DFT results

We ran DFT (PBEsol) on iridium oxide in P42/mnm (under uniaxial strain of +3% in the [001] direction, other dimensions fixed) and found that its basal-plane resistivity due to electron-phonon scattering at room temperature is 7.657 μΩ·cm, its c-axis resistivity due to electron-phonon scattering at room temperature is 11.64 μΩ·cm, its dimensionless electron–phonon coupling λ_el-ph is 0.155 and its mean free path of electrons at room temperature is 15.42 nm. In experiments on unstrained IrO2 (rutile, P42/mnm), the resistivity is 28 μΩ cm (single crystal, in the basal plane, 300 K, resistivity) and the resistivity is 49 μΩ cm (single crystal, along c, 300 K, resistivity). We ran DFT (PBEsol) on Ag in Fm-3m (-0.8% uniaxial strain along [111]) and found that its basal-plane resistivity due to electron-phonon scattering at room temperature is 1.621 μΩ·cm, its c-axis resistivity due to electron-phonon scattering at room temperature is 1.595 μΩ·cm, its dimensionless electron–phonon coupling λ_el-ph is 0.122 and its mean free path of electrons at room temperature is 53.51 nm. Experiment gives unstrained Ag (Fm-3m) a resistivity of 1.6 μΩ cm (300 K) and an electron–phonon coupling constant of 0.13 (recommended thermodynamic lambda). Experiment gives unstrained Ag (fcc, Fm-3m) a resistivity of 1.6 μΩ cm (293 K). When CaNi2As2 in P-3m1 is calculated with DFT (PBEsol), the basal-plane resistivity due to electron-phonon scattering at room temperature is 14.30 μΩ·cm, the c-axis resistivity due to electron-phonon scattering at room temperature is 33.14 μΩ·cm, the dimensionless electron–phonon coupling λ_el-ph is 0.359 and the mean free path of electrons at room temperature is 7.412 nm. When NiGe in P4/nmm is calculated with r2SCAN meta-GGA, the basal-plane resistivity due to electron-phonon scattering at room temperature is 12.76 μΩ·cm, the c-axis resistivity due to electron-phonon scattering at room temperature is 7.683 μΩ·cm, the dimensionless electron–phonon coupling λ_el-ph is 0.236 and the mean free path of electrons at room temperature is 13.63 nm. Experimentally, NiGe (Pnma) has a resistivity of 15 μΩ cm (film) and a resistivity of 14.6 μΩ cm (film, 73 nm, 295 K). When LaCu in R-3m (with the lattice vectors of SrCu) is calculated with r2SCAN meta-GGA, the basal-plane resistivity due to electron-phonon scattering at room temperature is 77.68 μΩ·cm, the c-axis resistivity due to electron-phonon scattering at room temperature is 189.8 μΩ·cm, the dimensionless electron–phonon coupling λ_el-ph is 0.574 and the mean free path of electrons at room temperature is 2.670 nm. We ran r2SCAN meta-GGA on Ti2AlC MAX phase and found that its basal-plane resistivity due to electron-phonon scattering at room temperature is 8.384 μΩ·cm, its c-axis resistivity due to electron-phonon scattering at room temperature is 32.78 μΩ·cm, its dimensionless electron–phonon coupling λ_el-ph is 0.161 and its mean free path of electrons at room temperature is 15.66 nm. Experiment gives it a resistivity of 22.7 μΩ cm (ceramic) and a resistivity of 40 μΩ cm (ceramic). We ran r2SCAN meta-GGA on Y2HfIn3 in P4/mmm and found that its basal-plane resistivity due to electron-phonon scattering at room temperature is 26.13 μΩ·cm, its c-axis resistivity due to electron-phonon scattering at room temperature is 57.09 μΩ·cm, its dimensionless electron–phonon coupling λ_el-ph is 0.391 and its mean free path of electrons at room temperature is 5.809 nm. We ran r2SCAN meta-GGA on Ti2NiSi2 in P4/mbm and found that its basal-plane resistivity due to electron-phonon scattering at room temperature is 48.28 μΩ·cm, its c-axis resistivity due to electron-phonon scattering at room temperature is 50.30 μΩ·cm, its dimensionless electron–phonon coupling λ_el-ph is 0.245 and its mean free path of electrons at room temperature is 5.066 nm. We ran DFT (PBEsol) on ScAlB4 in P6/mmm ((1+1) SL) and found that its basal-plane resistivity due to electron-phonon scattering at room temperature is 9.527 μΩ·cm, its c-axis resistivity due to electron-phonon scattering at room temperature is 4.997 μΩ·cm, its dimensionless electron–phonon coupling λ_el-ph is 0.279 and its mean free path of electrons at room temperature is 17.23 nm. When HfIrRhIn in I-4m2 is calculated with r2SCAN meta-GGA, the basal-plane resistivity due to electron-phonon scattering at room temperature is 52.44 μΩ·cm, the c-axis resistivity due to electron-phonon scattering at room temperature is 3.762 μΩ·cm, the dimensionless electron–phonon coupling λ_el-ph is 0.181 and the mean free path of electrons at room temperature is 18.46 nm. When BaMg2Cu in R3m is calculated with r2SCAN meta-GGA, the basal-plane resistivity due to electron-phonon scattering at room temperature is 23.79 μΩ·cm, the c-axis resistivity due to electron-phonon scattering at room temperature is 64.05 μΩ·cm, the dimensionless electron–phonon coupling λ_el-ph is 0.485 and the mean free path of electrons at room temperature is 5.639 nm. When Mo2BGe in P63/mmc is calculated with r2SCAN meta-GGA, the basal-plane resistivity due to electron-phonon scattering at room temperature is 33.58 μΩ·cm, the c-axis resistivity due to electron-phonon scattering at room temperature is 25.45 μΩ·cm, the dimensionless electron–phonon coupling λ_el-ph is 0.689 and the mean free path of electrons at room temperature is 4.514 nm. We ran r2SCAN meta-GGA on Ca2Cu3Sb in R-3m and found that its basal-plane resistivity due to electron-phonon scattering at room temperature is 53.03 μΩ·cm, its c-axis resistivity due to electron-phonon scattering at room temperature is 19.24 μΩ·cm, its dimensionless electron–phonon coupling λ_el-ph is 0.426 and its mean free path of electrons at room temperature is 5.409 nm. When WAl5 in P6322 is calculated with DFT (PBEsol), the basal-plane resistivity due to electron-phonon scattering at room temperature is 10.08 μΩ·cm, the c-axis resistivity due to electron-phonon scattering at room temperature is 15.21 μΩ·cm, the dimensionless electron–phonon coupling λ_el-ph is 0.165 and the mean free path of electrons at room temperature is 22.65 nm. We ran r2SCAN meta-GGA on TiHfSb in I4mm and found that its basal-plane resistivity due to electron-phonon scattering at room temperature is 74.28 μΩ·cm, its c-axis resistivity due to electron-phonon scattering at room temperature is 43.80 μΩ·cm, its dimensionless electron–phonon coupling λ_el-ph is 0.435 and its mean free path of electrons at room temperature is 2.796 nm. We ran DFT (PBEsol) on TiMoCAs in P-6m2 (with the lattice vectors of TiNbCAs) and found that its basal-plane resistivity due to electron-phonon scattering at room temperature is 62.58 μΩ·cm, its c-axis resistivity due to electron-phonon scattering at room temperature is 46.84 μΩ·cm, its dimensionless electron–phonon coupling λ_el-ph is 0.664 and its mean free path of electrons at room temperature is 3.196 nm. We ran r2SCAN meta-GGA on bcc barium (-3% (001) biaxial strain) and found that its basal-plane resistivity due to electron-phonon scattering at room temperature is 26.69 μΩ·cm, its c-axis resistivity due to electron-phonon scattering at room temperature is 24.94 μΩ·cm, its dimensionless electron–phonon coupling λ_el-ph is 0.236 and its mean free path of electrons at room temperature is 12.70 nm. As measured, unstrained Ba (bcc, Im-3m) has a resistivity of 35.9 μΩ cm (293 K) and a resistivity of 34 μΩ cm (300 K). When PdInSb in P4/nmm is calculated with r2SCAN meta-GGA, the basal-plane resistivity due to electron-phonon scattering at room temperature is 18.50 μΩ·cm, the c-axis resistivity due to electron-phonon scattering at room temperature is 32.57 μΩ·cm, the dimensionless electron–phonon coupling λ_el-ph is 0.645 and the mean free path of electrons at room temperature is 6.402 nm. We ran r2SCAN meta-GGA on Ag5In in P-62m and found that its basal-plane resistivity due to electron-phonon scattering at room temperature is 5.233 μΩ·cm, its c-axis resistivity due to electron-phonon scattering at room temperature is 3.448 μΩ·cm, its dimensionless electron–phonon coupling λ_el-ph is 0.213 and its mean free path of electrons at room temperature is 26.06 nm. We ran r2SCAN meta-GGA on Pt3In2S2 in R-3m (with the lattice vectors of Rh3In2S2) and found that its basal-plane resistivity due to electron-phonon scattering at room temperature is 65.07 μΩ·cm, its c-axis resistivity due to electron-phonon scattering at room temperature is 68.43 μΩ·cm, its dimensionless electron–phonon coupling λ_el-ph is 0.375 and its mean free path of electrons at room temperature is 4.753 nm. We ran DFT (PBEsol) on MoPt3 in P4/mmm (remark: doubtful) and found that its basal-plane resistivity due to electron-phonon scattering at room temperature is 7.133 μΩ·cm, its c-axis resistivity due to electron-phonon scattering at room temperature is 16.57 μΩ·cm, its dimensionless electron–phonon coupling λ_el-ph is 0.370 and its mean free path of electrons at room temperature is 8.957 nm. When RuPd in P4/nmm is calculated with r2SCAN meta-GGA, the basal-plane resistivity due to electron-phonon scattering at room temperature is 7.884 μΩ·cm, the c-axis resistivity due to electron-phonon scattering at room temperature is 18.05 μΩ·cm, the dimensionless electron–phonon coupling λ_el-ph is 0.497 and the mean free path of electrons at room temperature is 7.094 nm. When niobium indium carbide in R3m is calculated with r2SCAN meta-GGA, the basal-plane resistivity due to electron-phonon scattering at room temperature is 17.47 μΩ·cm, the c-axis resistivity due to electron-phonon scattering at room temperature is 66.82 μΩ·cm, the dimensionless electron–phonon coupling λ_el-ph is 0.393 and the mean free path of electrons at room temperature is 7.046 nm. We ran DFT (PBEsol) on ZrV2 in I4/mmm and found that its basal-plane resistivity due to electron-phonon scattering at room temperature is 50.95 μΩ·cm, its c-axis resistivity due to electron-phonon scattering at room temperature is 75.26 μΩ·cm, its dimensionless electron–phonon coupling λ_el-ph is 1.138 and its mean free path of electrons at room temperature is 1.599 nm. Experiment gives ZrV2 (Laves phase, Fd-3m) an electron–phonon coupling constant of 0.88.